First-principles data

## cesium zirconium chloride [P-3m1], under uniaxial strain of +1.5% in the [1-100] direction
HSE06 results
volume: 33.2 A^3/atom
experimental value: unstrained Cs2ZrCl6 (Fm-3m): volume 31.31 Å³/atom (diffraction)

## F6 Sb1 Sc1 [R-3]
optB88-vdW results
calculated smallest direct gap: 4.357 eV

## Cu1 Li2 Sn1 [F-43m]
PBEsol results
second-order elastic constant C44: 59.13 GPa
Poisson's ratio (Voigt–Reuss–Hill average): 0.241
longitudinal wave velocity of the polycrystalline aggregate: 4.457 km/s
isotropic aggregate VS: 2.602 km/s
θD^el: 348.3 K

## Al1 In3 Sb4 [I-42m]
PBEsol results
second-order elastic constant C44: 29.17 GPa
Poisson's ratio (Voigt–Reuss–Hill average): 0.286
empirical Vickers hardness estimate: 3.382 GPa
longitudinal wave velocity of the polycrystalline aggregate: 3.733 km/s
isotropic aggregate VS: 2.043 km/s
θD^el: 211.0 K

## L21 MgNi2Sb
OFR2 results
formation enthalpy: -0.21 eV per atom

## Zr2AlN [R-3m]
SevenNet-0 (machine-learned potential) results
volume: 16.7 A^3/atom

## C5 N4 [R3c], pressure: 1.5 GPa
r2SCAN+D4 results
volume: 12.8 A^3/atom

## Ag2 Al1 Ga1 O4 [I-4]
PBEsol results
remark: doubtful: the gap is so narrow that the bands may be inverted
harmonic mean of the directional hole effective masses: 2.502 m0

## S1 Se1 Te4 Zr3 [P3m1]
BEEF-vdW results
formation enthalpy: -1.07 eV per atom

## Pb4Se3S5 [Cm]
PET-OMat-S (machine-learned potential) results
bulk modulus B0: 27 GPa

## CrAsSiO [P4/nmm]
PBEsol+DMFT results
largest screened d-shell local moment in the paramagnetic phase: 3.871 μ_B
largest instantaneous d-shell magnetic moment: 3.945 μ_B

## Au3 Ta1 [P6_3/mmc]
M11-L results
density of electronic states g(E) within roughly 0.2 eV on either side of the Fermi level: 0.853 states/eV per atom

## BaPtInSn2 [Imm2]
r2SCAN results
a-axis length: 4.808 angstrom
unit-cell parameter b: 4.954 angstrom
c: 11.38 angstrom
volumetric mass density: 8.393 g/cm^3
mean nearest-neighbour distance: 2.850 angstrom

## magnesium telluride [R3m], biaxial ε∥ = -1%, (0001) plane
r2SCAN results
a-axis length: 4.530 angstrom
c: 33.83 angstrom
volumetric mass density: 3.776 g/cm^3
mean nearest-neighbour distance: 2.786 angstrom
min. Te–1NN distance: 2.784 angstrom
maximum distance from Te to its first-shell neighbors: 2.800 angstrom
experimental value: unstrained MgTe (wurtzite, P63mc): density 3.86 g/cm³ (calculated density)

## BaCaO2 [P63/mmc]
N12 results
harmonic mean of the directional hole effective masses: 0.883 m0
G_VRH: 47.46 GPa
E_VRH: 121.1 GPa
second-order elastic constant C11: 151.2 GPa
second-order elastic constant C12: 65.43 GPa

## Hf2 O1 Ti2 [P-3m1], using the Hf2Zr2O cell parameters
r2SCAN-L results
calculated bandgap energy: 0.00 eV

## NiIn2 [I4/mcm]
HSE06 results
lowest zone-center optical phonon frequency (negative if imaginary): 81.61 1/cm

## Pb1 S4 Sn2 Zn1 [Cm]
PBEsol results
calculated bandgap energy: 0.70 eV

## NbTi2C2 [R-3m]
PBEsol results
remark: doubtful: the cell is unstable against strain in DFT
second-order elastic constant C11: 384.6 GPa
second-order elastic constant C12: 91.49 GPa
second-order elastic constant C13: 86.41 GPa
second-order elastic constant C33: 320.1 GPa
second-order elastic constant C44: -31.38 GPa

## C1 V2 [P-3m1]
r2SCAN results
lowest zone-center optical phonon frequency (negative if imaginary): 218.6 1/cm

## dicopper tin trisulfide [Imm2], biaxial ε∥ = -2%, (001) plane
HSE06 results
remark: doubtful
calculated bandgap energy: 0.64 eV

## Si [Ia-3], -1% biaxial strain in the (111) plane
LDA results
volume: 17.5 A^3/atom
experimental value: unstrained Si (Ia-3): volume 18.26 Å³/atom (diffraction)

## K1 O4 Ta1 Tl2 [Cm]
r2SCAN results
harmonic mean of the directional hole effective masses: 1.224 m0

## Sr2AgAuCo2Si4 [C222]
r2SCAN+rVV10 results
density of electronic states g(E) within roughly 0.2 eV on either side of the Fermi level: 0.381 states/eV per atom
spin polarization around the Fermi energy: -7.26 %
maximum atom-resolved spin moment: 1.586 μ_B

## Ag2 Ge1 Se1 Te2 [Cmc2_1]
r2SCAN results
volume: 29.4 A^3/atom

## Ba4 S2 Se1 Te1 [Pmmm]
r2SCAN+D3(BJ)-ATM results
remark: without LO-TO splitting
ω_max(Γ): 198 1/cm

## HgZn4SSe4 [R3m]
CAM-B3LYP results
remark: without LO-TO splitting
ω_max(Γ): 322 1/cm

## Ag3 I4 Li1 [I-42m]
r2SCAN results
direction-averaged optical dielectric constant: 4.141
directionally averaged long-wavelength refractive index: 2.035
double refraction (ne − no): -0.002

## MgPd2In3 [P6/mmm]
PBEsol results
volume: 20.9 A^3/atom

## InAlGe2 [P4/mmm]
optB88-vdW results
density of electronic states g(E) within roughly 0.2 eV on either side of the Fermi level: 0.410 states/eV per atom
Fermi-surface average of vF: 9.898 10⁵ m/s

## Ag2 Cl6 Zr1 [R-3]
r2SCAN+D3(BJ) results
volume: 24.3 A^3/atom

## Cu4 Hf1 Sc1 [P4/mmm]
r2SCAN+SOC results
formation enthalpy: -0.20 eV per atom